Compound, Symmetry, observed, Functional, Remark, Result
Cs3Ca2PuO6, C2/m, -, r2SCAN, -, volume 18.6 Å³ per atom
RhPd5Pt4, C2/m, -, r2SCAN, -, plasma frequency 5.50 eV; rms Fermi velocity 3.50 ×10⁵ m/s; resistivity times mean free path 6.85 ×10⁻¹⁶ Ω m²; lowest plasma frequency 4.87 eV; highest plasma frequency 6.29 eV; resistivity times mean free path along best axis 5.20 ×10⁻¹⁶ Ω m²
SrTa2O6, P-31m, -, r2SCAN, -, calculated least direct gap slope with log volume -0.56 eV; hydrostatic bulk modulus 88.7 GPa
NiPd3Sb2, Ibam, -, r2SCAN, -, width of hyperbolic range 0.00 eV; mean interband ε2 from 800 to 2500 nm 32
Sc2Pt2GaGe3, Cm, -, r2SCAN, -, mean interband ε2 from 800 to 2500 nm 31
YBiTe3, R3m, -, r2SCAN+rVV10, -, bulk modulus 30 GPa
Ba3AgPdO6, R-3c, -, r2SCAN, -, plasma frequency 1.06 eV; rms Fermi velocity 1.37 ×10⁵ m/s; resistivity times mean free path 68.7 ×10⁻¹⁶ Ω m²; lowest plasma frequency 0.45 eV; highest plasma frequency 1.72 eV; resistivity times mean free path along best axis 28.5 ×10⁻¹⁶ Ω m²
ZrFeNiAl, F-43m, -, r2SCAN, -, net moment 0.00 μB per atom
TlAgTcBr6, P312, -, r2SCAN+rVV10, -, "electrons per atom (filled shells, Tl 6s) 1.9; band centre from the valence band top (filled shells, Tl 6s) -4.01 eV; electrons per atom (filled shells, Tl 6p) 0.8; electrons per atom (filled shells, Ag 4d) 9.9; band centre from the valence band top (filled shells, Ag 4d) -2.20 eV; electrons per atom (filled shells, Tc 4d) 5.3"
RbBr2F11, I4/mcm, -, r2SCAN, -, energy of formation -1.31 eV per atom
Sm3MnGaS7, P63, -, r2SCAN shifted to the HSE06 gap, 4f levels left out, onset of direct absorption at 1 per μm 2.93 eV; calculated onset above band gap 0.12 eV; onset of direct absorption at 10 per μm 3.49 eV; direct absorption at 589 nm 0.00 per μm; efficiency of an ideal solar cell 0.5 μm thick by direct absorption 5.2 %
Sc2InAl2, Cmmm, -, r2SCAN, "metallic, and in good metals electrons carry most of the heat", bulk over shear modulus 1.45; longitudinal sound speed 6.03 km/s; transverse sound speed 3.62 km/s; mean sound speed 4.00 km/s; Debye temperature 440 K; minimum lattice thermal conductivity 1.0 W/(m K)
Ti20Se19, P1, -, r2SCAN, -, mean Bader charge (Ti) 1.25 e; mean Bader charge (Se) -1.31 e
TaVNi, Amm2, -, r2SCAN, -, mean Bader charge (Ta) 0.59 e; mean Bader charge (V) 0.35 e; mean Bader charge (Ni) -0.95 e
C8H11N5O3, P-1, -, r2SCAN+rVV10, -, energy above hull 142 meV/atom; cohesive energy 4.79 eV/atom; density 1.63 g/cm³
C32H28N4NiO8, P-1, "volume 10.26 Å³/atom (296 K, diffraction)", r2SCAN+rVV10, -, volume 9.7 Å³ per atom